- PbGe (space group R3m): DFT (PBEsol) volume per atom 31.5 Å³ per atom
- Zr2Pb3S7 (space group I4/mmm): DFT (PBEsol) volume per atom 24.4 Å³ per atom
- ordered MoS0.5Se1.5, sheet: Stillinger-Weber (force field) average in-plane Young's modulus Y_2D 99.54 N/m
- InAg3 (space group Cmmm): DFT (PBEsol) N(E) within ~0.2 eV of E_F 0.271 states/eV per atom, relative energy E_rel (reference: Cm structure) 66.42 meV atom⁻¹
- Ga7P2As5 (space group R3m): GFN1-xTB (tight binding) volume per atom 23.5 Å³ per atom
- Ca2LaFeO6 (space group R-3): PET-OMat-S (machine-learned potential) B_0 103 GPa
- ordered W0.75Mo0.25 (space group P2/m), +1.5% shear strain between [001] and [010]: DFT (PBEsol) (remark: doubtful: the differences between the cells may be largely numerical noise or rounding) N(E) within ~0.2 eV of E_F 0.473 states/eV per atom, average band velocity magnitude at E_F 7.519 10⁵ m/s
- dinickel germanide (Ni2Ge) (space group P6_3/mmc): DFT (LDA) N(E) within ~0.2 eV of E_F 0.587 states/eV per atom
- Mn2Rh2SbPb3 (space group Pm): DFT (r2SCAN) N(E) within ~0.4 eV of E_F 0.504 states/eV per atom, largest single-site spin moment (m_max) 3.944 Bohr magnetons
- VZn2AsO7 (space group C2/m): DFT (PBEsol) calculated band gap 2.44 eV
- VFe6Co5 (space group Cmmm), +4.5% shear strain between [100] and [010]: DFT (PBE) (remark: doubtful) magnetization M 1.91 Bohr magnetons per atom
- nickel trialuminide (NiAl3) (space group R-3m), -1.5% biaxial strain in the (0001) plane: DFT (PBEsol) N(E) within ~0.2 eV of E_F 0.310 states/eV per atom, average band velocity magnitude at E_F 7.422 10⁵ m/s, mean biaxial stress (tension positive) -3.039 GPa
- ZrSi3C2Ge2 (space group Pmm2): DFT (PBEsol) N(E) within ~0.2 eV of E_F 0.352 states/eV per atom
- Nb4ZrN5 (space group Immm): DFT (PBEsol) volume per atom 10.8 Å³ per atom
- NbMo2TaS8 (space group P-6m2), at 4 GPa: GFN1-xTB (tight binding) N(E) within ~0.4 eV of E_F 0.442 states/eV per atom
- ZrMoN2 (space group Pnnm): SevenNet-l3i5 (machine-learned potential) energy relative to the P-3m1 ordering with 25% unlike pairs -24.04 meV atom⁻¹
- lithium nitride hydride (Li4NH) (space group I4_1/a), +2% biaxial strain in the (100) plane: DFT (r2SCAN) volume per atom 9.8 Å³ per atom [experimental value: unstrained Li4NH (I41/a): volume = 9.79 Å³/atom (293 K, diffraction)]
- 4H-silicon carbide, at 12 GPa: PET-MAD-S 1.6+D3(BJ) (machine-learned potential) volume per atom 9.7 Å³ per atom [experimental value: SiC (R3m) at ambient pressure: volume = 10.36 Å³/atom (diffraction)]
- sinoite (disilicon dinitride oxide), +3% biaxial strain in the (001) plane: DFT (LDA) volume per atom 12.3 Å³ per atom [experimental value: unstrained Si2N2O (Cmc21): volume = 11.82 Å³/atom (diffraction)]
- Ge2N2O (space group Cmc2_1), +1% biaxial strain in the (001) plane: DFT (PBE) unit-cell parameter a 9.554 Å, unit cell dimension b 5.908 Å, c-axis lattice parameter 5.182 Å, density 4.298 g cm⁻³, average nearest-neighbour interatomic distance 1.819 Å, shortest Ge–neighbor distance in the first coordination shell 1.797 Å [experimental value: Ge2N2O (Cmc21): a = 9.312, b = 5.755, c = 5.105 Å (diffraction, on the paper's own axes)]
- simple cubic antimony: SCAN calculated band gap 0.00 eV [experimental value: Sb (amorphous): band gap = 0.1 eV]
- 1T-niobium ditelluride (space group P-3m1), +3% biaxial strain in the (0001) plane: optB86b-vdW (remark: without LO-TO splitting) highest-frequency Γ mode without LO–TO splitting 240 1/cm [experimental value: unstrained NbTe2 (monoclinic distorted 1T, C2/m): highest zone-centre phonon = 254.1 cm⁻¹ (Raman spectroscopy)]
- ordered Ba0.5Ca0.5ZrO3 (space group P4/mmm): DFT (PBE) calculated minimum direct band gap 3.563 eV
- ordered W0.75Mo0.25S1.5Se0.5 (space group Imm2): PBE+D3(BJ) maximum distance from S to its first-shell neighbors 2.412 Å